Computed values

When the (001) face of AgAs2 (P2_1/c) (15.4 Å thick layer) is calculated with HSE06 (remark: doubtful: it includes the strain energy of another functional's geometry), the E_surf is 0.78 J/m2.
We ran PBEsol+DMFT on MnLiCl3 (R-3) and found that its largest long-lived d-shell local moment in the paramagnetic state is 4.858 μB and its largest unscreened (instantaneous) d-shell local moment is 4.872 μB.
When rubidium hexafluoroscandate (Rb3ScF6) (Fm-3m) is calculated with rSCAN, the theoretical band gap is 6.90 eV.
We ran PBEsol on the (010) face of TeSe (P2_12_12_1) (6.6 Å thick layer) and found that its mean distance to the closest neighbouring atom is 2.540 angstrom, its separation of the film's two opposite outermost atomic planes is 5.665 angstrom and its smallest interatomic separation is 2.471 angstrom.
When the (010) face of MnZrP (Pnma) (3.6 Å thick layer) is calculated with HSE06 (remark: doubtful: it includes the strain energy of another functional's geometry), the E_surf is 2.03 J/m2.
We ran sX-LDA on SrRbCl2Br (P4/mbm) and found that its theoretical band gap is 5.27 eV.
We ran PBEsol on the (11-20) face of CrInO2 (R-3m) (6.0 Å thick layer) and found that its E_surf is 1.39 J/m2.
We ran PBEsol on the Ta(Pt) (q = 0) defect (site 2 of 3) in Pt5Rh6Ta (Cmmm) (pure-element reservoirs, 36-atom supercell) and found that its ΔEf is -1.12 eV.
When the (100) face of Pd3Co3Fe (Imm2) (6.6 Å thick layer) is calculated with PBEsol, the E_surf is 2.27 J/m2.
We ran PBEsol on the (100) face of Al4RhY2Ge2 (I4/mmm) (4.2 Å thick layer) and found that its DOS within ~0.2 eV of EF is 0.448 states/eV per atom.
When a neutral Sc vacancy (13-fold site) in Sc3Se (P1) (32-atom cell, Sc-rich) is calculated with PET-OMat-S (machine-learned potential), the ΔEf is 1.10 eV.
When the Pt(Rh) defect in AlZn2Rh4Hf (P4/mmm) (1/16 substitution) is calculated with r2SCAN, the DOS within ~0.4 eV of EF is 0.203 states/eV per atom.
When ordered Cd0.75Zn0.25Te (I-42m) is calculated with r2SCAN, the elastic constant C44 is 22.96 GPa, the polycrystalline Poisson's ratio ν (Hill average) is 0.329, the longitudinal wave speed cL in a polycrystal is 3.377 km s⁻¹, the polycrystalline shear wave velocity is 1.706 km s⁻¹ and the ΘD (elastic) is 177.3 K.
When the Pb(Y) defect in scheelite-type yttrium orthovanadate (I4_1/a) (1/8 substitution) is calculated with HSE06, the theoretical width of the largest electronic gap close to EF is 2.511 eV and the theoretical energy of the lowest unoccupied state relative to the highest occupied state is 0.000 eV. When undoped YVO4 (zircon, I41/amd) is measured, the band gap is 3.8 eV (single crystal, optical absorption and reflectance).
We ran mBEEF on the As(Ga) (q = 0) defect (site 1 of 6) in Ga6InP2As5 (Cm) (pure-element reservoirs, 28-atom supercell) (remark: doubtful: it includes the strain energy of another functional's geometry) and found that its ΔEf is 2.39 eV.
We ran r2SCAN+D3(BJ) on corundum-type vanadium(III) oxide (R-3c) (remark: doubtful: it includes the strain energy of another functional's geometry) and found that its formation energy per atom is -2.65 eV per atom. Experimentally, V2O3 (R-3c) has a formation enthalpy of -1228 kJ/mol (298 K).
We ran HSE06 on the (100) face of potassium trisulfide (K2S3) (Cmc2_1) (10.8 Å thick layer) and found that its E_vac − E_CBM is 2.72 eV.
When the (100) surface of MoIr2Co (I4/mmm) (5.7 Å film) is calculated with PBEsol, the net magnetization is 0.34 μB per atom.
We ran TASK on a (001)-oriented film of In2PdSr2 (about 11 Å thick, orientation given in the ordered crystal's axes, with gallium in place of the outermost indium) and found that its DOS within ~0.2 eV of EF is 0.596 states/eV per atom.
We ran PBEsol on the S(N) defect (site 2 of 4) in ordered Y3Sc0.5Ga0.5N4 (R-3m) (1/24 substitution) and found that its theoretical width of the largest electronic gap close to EF is 0.268 eV and its theoretical energy of the lowest unoccupied state relative to the highest occupied state is 0.000 eV.
We ran PBEsol on the Ba(Zr) (q = 0) defect in ZrBaSiO5 (C2/c) (32-atom host supercell) and found that its total magnetization of the cell is 2 μB and its largest atomic spin magnetic moment is 0.408 μB.
When the H(i) (q = 0) defect in ordered PbSnSe0.5Te1.5 (R-3m) (pure-element reservoirs, 32-atom supercell) is calculated with HSE06 (remark: doubtful: it includes the strain energy of another functional's geometry), the ΔEf is 1.48 eV.
When the (100) surface of La2Pd2In (P4/mbm) (7.8 Å film) is calculated with HSE06 (remark: doubtful: it includes the strain energy of another functional's geometry), the E_surf is 1.16 J/m2.
We ran TM on a (10-10)-oriented film of SnPtSc (about 8 Å thick, with copper in place of the outermost platinum) and found that its theoretical band gap is 0.00 eV.